Calculated properties

TiGe [F-43m] / DFT-PBE / cell volume per atom: 24.9 Å^3/atom
BiNi6PO12 [F-43m] / PBE+U / cell volume per atom: 10.7 Å^3/atom
SnPb2SeTe2 [P-3m1] / DFT-PBEsol / cell volume per atom: 30.8 Å^3/atom
Au4NCl [I-4m2], at 4 GPa / DFT-PBEsol / cell volume per atom: 17.3 Å^3/atom
MgSn2ZnO4 [P4mm] / PBE+D3(BJ) / cell volume per atom: 14.6 Å^3/atom
ZrO2 [Pca2_1], uniaxially strained by -3% along [010] / PET-MAD-S 1.6 (machine-learned potential) / cell volume per atom: 11.2 Å^3/atom [measured: unstrained ZrO2 (Pca21): volume 11.28 Å³/atom (diffraction)]
Ti3VAl2C2 [P3m1], +2% isotropic strain within the (0001) plane / MACE-MPA-0 (machine-learned potential) / cell volume per atom: 13.7 Å^3/atom
Sc2TaNbO8 [P2], P2-ordered, unlike-pair fraction 50% / MACE-MPA-0 (machine-learned potential) / cell volume per atom: 12.0 Å^3/atom
WReSe4 [P-6m2] / rev-vdW-DF2 / cell volume per atom: 20.4 Å^3/atom
TaSTe [R3m] / rVV10 / cell volume per atom: 24.0 Å^3/atom
Ba2TiZrO6 [Fm-3m] / revPBE / cell volume per atom: 14.3 Å^3/atom
Mn3Au3O8 [R32] / PET-OMat-S (machine-learned potential) / cell volume per atom: 13.3 Å^3/atom
stishovite (SiO2) [P4_2/mnm], at 6 GPa / non-SCC DFTB (tight binding) / cell volume per atom: 7.4 Å^3/atom [measured: SiO2 (P42/mnm) at ambient pressure: volume 7.79 Å³/atom (diffraction)]
CoPbH3 [Cmcm], +1.2% isotropic strain within the (010) plane / rVV10 / cell volume per atom: 11.9 Å^3/atom
HfTaTi2O8 [Pmmm] / CHGNet 0.3.0 (machine-learned potential) / cell volume per atom: 11.6 Å^3/atom
InAlS3 [Cm], uniaxially strained by -2% along [010] / CHGNet 0.3.0+D3(BJ) (machine-learned potential) / cell volume per atom: 20.2 Å^3/atom
Mn9InGa2 [P-62m], +1% biaxial strain in the (0001) plane / DFT-PBEsol (remark: doubtful) / cell volume per atom: 12.0 Å^3/atom
YRu2P2 [I4/mmm], -1% uniaxial strain along [001] / DFT-PBEsol / cell volume per atom: 15.2 Å^3/atom
Sr2TiRuO6 [P4/mmm], at 4 GPa / DFT-PBE / cell volume per atom: 12.0 Å^3/atom
SrPbZr2O6 [P4/mmm] / optB88-vdW / cell volume per atom: 14.6 Å^3/atom
Zr3Si5C8 [P3m1], uniaxially strained by +1% along [0001] / DFT-PBE / cell volume per atom: 12.7 Å^3/atom
Y2HfTiO7 [Cm], at 5 GPa / DFT-r2SCAN / cell volume per atom: 12.2 Å^3/atom
Ga5ScN6 [Cm] / GFN1-xTB (tight binding) / cell volume per atom: 12.3 Å^3/atom
thiospinel CuCo2S4 / SevenNet-0 (machine-learned potential) / cell volume per atom: 15.2 Å^3/atom [measured: volume 15.14 Å³/atom (diffraction)]